{"formula": "CuB6Se2", "sg": "Aea2, orthorhombic", "xc": "DFT (r2SCAN)", "formation energy [eV atom⁻¹]": -0.22}
{"formula": "wolframite-type MgWO4", "sg": "P2/c", "measured": "refractive index 1.988 (at 633 nm, least principal value, prism coupler)", "xc": "r2SCANh, of the electrons alone, at long wavelengths", "birefringence": 0.195, "real part of the refractive index": 1.988}
{"formula": "PtSn4", "sg": "Ccce, orthorhombic", "xc": "DFT (r2SCAN)", "shear modulus [GPa]": 36, "Young's modulus E [GPa]": 92}
{"formula": "LiSc2Ag", "sg": "F-43m, cubic", "xc": "r2SCAN, from the optical spectrum", "conduction-electron plasma energy [eV]": 1.69}